Calculated properties

When CrSbF6 (R-3) (on the lattice of MoSbF6) is calculated with HSE03, the maximum atom-resolved spin moment is 2.879 Bohr magnetons.
We ran HSE06 hybrid DFT on Fe3GaCd2 (P4/mmm) (remark: doubtful: the cells may differ in a second way, such as a distortion that only some of them made, so their differences needn't come from the stated change) and found that its maximum atom-resolved spin moment is 3.215 Bohr magnetons.
When LiCrS2 (C2/m) (at 1.5 GPa) is calculated with DFT (PBEsol), the maximum atom-resolved spin moment is 2.504 Bohr magnetons. Experiment gives LiCrS2 (P-3m1) at ambient pressure an ordered moment of 2.26 μB (powder, for Cr, neutron diffraction).
When Mg2VO3 (Immm) (+1% strain applied along the [010] axis) is calculated with HSE06 hybrid DFT, the maximum atom-resolved spin moment is 2.586 Bohr magnetons, the strain energy E_s is 0.849 meV atom⁻¹ and the stress along the uniaxial loading direction (positive for tension) is 3.020 GPa.
When CuMoO4 (Cmcm) is calculated with WC, the maximum atom-resolved spin moment is 0.588 Bohr magnetons.
When Na3CrH6 (C2/m) (-1% biaxial strain in the (001) plane) is calculated with DFT-LDA, the maximum atom-resolved spin moment is 2.865 Bohr magnetons.
When Mn3Sn2Se2 (R-3m) (magnetic moments reversed on every other (0001) plane) is calculated with r2SCAN meta-GGA, the maximum atom-resolved spin moment is 2.815 Bohr magnetons.
When U3O8 (Cmmm) is calculated with PBEsol+U, the maximum atom-resolved spin moment is 1.064 Bohr magnetons.
We ran rMS-RPBEl on LiVC2O6 (R-3) and found that its maximum atom-resolved spin moment is 1.897 Bohr magnetons.
When Ba3NiO4 (R-3c) is calculated with PBEsol+U, the maximum atom-resolved spin moment is 1.450 Bohr magnetons.
When MgFeO2 (Pmmm) is calculated with HSE06 hybrid DFT, the maximum atom-resolved spin moment is 3.611 Bohr magnetons.
When Rb2MgMnF6 (P4/mmm) (ε_biax = +0.5% in the (001) plane) is calculated with HSE06 hybrid DFT (remark: not the ground state), the maximum atom-resolved spin moment is 4.652 Bohr magnetons, the strain energy E_s is 0.155 meV atom⁻¹ and the avg. in-plane stress (+ = tension) is 0.643 GPa.
We ran HSE06 hybrid DFT on Ba2LaIrO6 (C2/m) (ε_biax = -0.5% in the (001) plane) and found that its maximum atom-resolved spin moment is 1.293 Bohr magnetons.
When CaCoF6 (R-3m) (with the lattice vectors of BaCoF6) is calculated with HSE06 hybrid DFT, the maximum atom-resolved spin moment is 3.615 Bohr magnetons.
When VOI (P2/c) is calculated with r²SCAN+rVV10, the maximum atom-resolved spin moment is 1.853 Bohr magnetons.
When Mn3GaVSe8 (R3m) (+1% biaxial strain in the (0001) plane, other dimensions held) is calculated with HSE06 hybrid DFT (remark: doubtful), the maximum atom-resolved spin moment is 3.551 Bohr magnetons.